[DFT (PBE)] CoCuNi (P3m1), ε_[11-20] = -0.8%, uniaxial: a = 2.505 Å, unit-cell edge length c = 6.219 Å, density ρ = 8.955 g/cm³, ⟨dNN⟩ = 2.466 Å, minimum first-shell distance around Co = 2.457 Å, longest Co–X distance (X = first-shell neighbor) = 2.565 Å
[GFN1-xTB (tight binding)] ordered Al0.5Ga0.5As (P-4m2), biaxial ε∥ = +0.8%, (001) plane: ΔE vs. the undeformed cell = 0.694 meV/atom, mean in-plane stress (negative in compression) = 0.598 GPa
[DFT-LDA] BaSi (Cmcm), in the BaGe lattice: DOS at EF = 0.303 states/eV per atom
[DFT (PBEsol)] fluorite-type PtGa2 (Fm-3m): cell volume per atom = 17.3 Å^3/atom [observed: volume 17.21 Å³/atom (diffraction)]
[DFT (PBEsol)] K2MgZnH6 (Fm-3m), on the lattice of Rb2MgZnH6 (remark: doubtful: the gap is so narrow that the bands may be crossed or inverted): theoretical Eg^dir = 0.655 eV
[BLYP] ordered Mg0.5Cd0.5S (P3m1), ε_[11-20] = +1.5%, uniaxial: cell volume per atom = 26.1 Å^3/atom
[rev-vdW-DF2] GeO (Cmce): cell volume per atom = 15.1 Å^3/atom
[SCAN] AlAs2In3P2 (Cm), in the Ga3AlP2As2 lattice: theoretical energy band gap = 1.45 eV